Computed values

PBEsol0 run on Ti₂HfSiO₈ in Cmm2, under an applied pressure of 3 GPa finished: theoretical lowest direct band-gap energy E_dir = 4.125 eV
HSE06 run on ZnSr₂BaTe₄ in P2/m finished: theoretical lowest direct band-gap energy E_dir = 1.210 eV
GW (G0W0 from HSE06) run on PtBaSO₆ in P312 finished: theoretical lowest direct band-gap energy E_dir = 4.822 eV
CAM-B3LYP run on AgScSr₂O₄ in P4/mmm finished: theoretical lowest direct band-gap energy E_dir = 6.381 eV
r²SCAN0 run on Mg₅S₃SeTe in Imm2, under an applied pressure of 1 GPa finished: theoretical lowest direct band-gap energy E_dir = 3.882 eV
HSE06 run on RuZrBr₆ in P31m, using the ZrRuI₆ cell parameters finished: theoretical lowest direct band-gap energy E_dir = 2.894 eV
PBEsol run on Zn₃Mg₂SSe₄ in R3m, +1.6% biaxial strain parallel to (10-10) finished: theoretical lowest direct band-gap energy E_dir = 1.367 eV
B1WC run on GaIn2AlN4 in Cmmm finished: theoretical lowest direct band-gap energy E_dir = 1.746 eV
TPSSh run on r-BN in R3m finished: theoretical lowest direct band-gap energy E_dir = 5.688 eV; vs expt.: BN (hexagonal (layered), P63/mmc): smallest direct gap = 6.42 eV (film, 300 K, photocurrent excitation spectroscopy)
HSE06 run on rhombohedral perovskite potassium niobium oxide, (10-10)-plane biaxial strain: +1%, cell clamped out of plane finished: theoretical lowest direct band-gap energy E_dir = 4.774 eV
evGW0@r²SCAN run on AlInCdSe₃Te in P1 finished: theoretical lowest direct band-gap energy E_dir = 2.481 eV
WC run on BiCaO₃ in R3, under an applied pressure of 5 GPa finished: theoretical lowest direct band-gap energy E_dir = 2.189 eV
TASK run on lithia (Li₂O) in P4₂/mnm, -3.6% biaxial strain parallel to (110) finished: theoretical lowest direct band-gap energy E_dir = 5.436 eV
PBEsol run on ferruccite (NaBF4) in Cmcm, at 4.5 GPa finished: theoretical lowest direct band-gap energy E_dir = 8.819 eV
DD-r²SCANH run on Li₂KRbSe₂ in P4mm finished: theoretical lowest direct band-gap energy E_dir = 4.393 eV
HSE06 run on Li₂SiSSe₂ in Cmc2₁ finished: theoretical lowest direct band-gap energy E_dir = 3.515 eV
B3PW91 run on Mg₅SrP₄ in P-3m1 finished: theoretical lowest direct band-gap energy E_dir = 3.075 eV
HSE06 run on InAl3N2P2 in Cm, on the lattice of InAl3N2As2 (remark: doubtful) finished: theoretical lowest direct band-gap energy E_dir = 0.470 eV
HSE06 run on strontium arsenide (Sr₃As₂) in P-3m1 (remark: doubtful: it relaxed to a cell whose proportions differ from the given one's by over 8%) finished: theoretical lowest direct band-gap energy E_dir = 1.729 eV, hole effective mass mh* harmonically averaged over directions = 0.474 m₀
DD-RSH-CAM run on cubic zinc telluride finished: theoretical lowest direct band-gap energy E_dir = 2.604 eV; vs expt.: band gap = 2.25 eV (sphalerite, at Γ)
HSE06 run on ZrPbO4 in I-4m2 finished: theoretical lowest direct band-gap energy E_dir = 3.305 eV
r2SCAN run on InCsBr₂ in C2/c finished: theoretical lowest direct band-gap energy E_dir = 2.620 eV
HISS run on wurtzite indium(III) arsenide in P6₃mc, -1% [11-20] uniaxial strain finished: theoretical lowest direct band-gap energy E_dir = 0.842 eV, energy difference ΔE with respect to the unstrained lattice = 0.793 meV atom⁻¹, uniaxial stress (tension positive) = -0.925 GPa; vs expt.: InAs (wurtzite, P63mc): band gap = 0.48 eV (nanostructure, 10 K, polarized photocurrent spectroscopy)
HSE06 run on Sn₂ZnPbSe₄ in C2/m, using the PbCdSn₂Se₄ cell parameters finished: theoretical lowest direct band-gap energy E_dir = 1.062 eV